{"formula": "Co4RhS8", "sg": "C2/m, #12", "xc": "r²SCAN", "colour CIELAB (L*)": 73, "colour CIELAB (a*)": 1, "colour CIELAB (b*)": 2, "colour CIELAB (C*)": 2}
{"formula": "SrSmInBr6", "sg": "P-31c, #163", "xc": "r²SCAN+rVV10", "quadrupole coupling size (In) [MHz]": 17.7, "highest NQR line (In) [MHz]": 2.95, "field gradient Vzz (Br) [×10²¹ V/m²]": -8.15, "field gradient's asymmetry (Br)": 0.81, "quadrupole coupling size (Br) [MHz]": 60.8, "highest NQR line (Br) [MHz]": 33.5}
{"formula": "BaGdZn3GaO7", "sg": "P63mc", "xc": "r²SCAN", "shear modulus [GPa]": 43.1, "Young's modulus [GPa]": 116, "Poisson ratio": 0.35, "density [g/cm³]": 6.13, "hydrostatic bulk modulus [GPa]": 126, "universal anisotropy index": 0.07}
{"formula": "Rb3LiTl2F9", "sg": "P-3m1, #164", "xc": "r²SCAN", "mean Bader basin volume (Rb) [Å³]": 25.1, "mean Bader basin volume (Li) [Å³]": 3.2, "mean Bader basin volume (Tl) [Å³]": 16.5, "mean Bader basin volume (F) [Å³]": 15.6}
{"formula": "Ag3NbSe2S2", "sg": "Cmm2, #35", "xc": "r²SCAN+SOC", "r2SCAN gap with the coupling [eV]": 1.65}
{"formula": "KTaOBr4", "sg": "C2, #5", "xc": "r²SCAN+rVV10", "field gradient Vzz (K) [×10²¹ V/m²]": 0.77, "field gradient's asymmetry (K)": 0.53, "quadrupole coupling size (K) [MHz]": 1.13, "highest NQR line (K) [MHz]": 0.589, "field gradient Vzz (Ta) [×10²¹ V/m²]": -58.1, "field gradient's asymmetry (Ta)": 0.07}
{"formula": "TiRh5As", "sg": "P4/mmm, #123", "xc": "r²SCAN", "remark": "metallic, and in good metals electrons carry most of the heat", "bulk over shear modulus": 2.10, "longitudinal sound speed [km/s]": 6.00, "transverse sound speed [km/s]": 3.24, "mean sound speed [km/s]": 3.62, "Debye temperature [K]": 440, "minimum lattice thermal conductivity [W/(m K)]": 1.2}
{"formula": "cubic LaAlO3", "sg": "Pm-3m, #221", "xc": "r²SCAN", "gap slope with pressure [meV/GPa]": 10.2, "calculated gap slope with log volume [eV]": -2.16, "calculated least direct gap slope with log volume [eV]": -1.05, "hydrostatic bulk modulus [GPa]": 212, "lab value": "LaAlO3 (R-3c): bulk modulus 195.8 GPa (average of Carpenter et al.'s measured elastic constants)"}
{"formula": "NiIrZnIn", "sg": "F-43m, #216", "xc": "r²SCAN", "states at the Fermi level [per eV per atom]": 0.41}
{"formula": "Cu7Mn11O24", "sg": "C2/m, #12", "xc": "r²SCAN+U", "other spins edge below the valence band top [eV]": 0.62, "other spins edge above the conduction band bottom [eV]": 1.14}
{"formula": "HoBi2O4I", "sg": "P4/mmm, #123", "xc": "r²SCAN", "mean electron effective mass [m_e]": 0.24}
{"formula": "HoAsS", "sg": "Pnma, #62", "xc": "r²SCAN", "electrons per atom (filled shells, Ho 5d)": 2.0, "electrons per atom (filled shells, As 4s)": 1.7, "band centre from the Fermi level (filled shells, As 4s) [eV]": -10.95, "electrons per atom (filled shells, As 4p)": 3.4, "electrons per atom (filled shells, S 3p)": 4.7, "band centre from the Fermi level (filled shells, S 3p) [eV]": -3.36}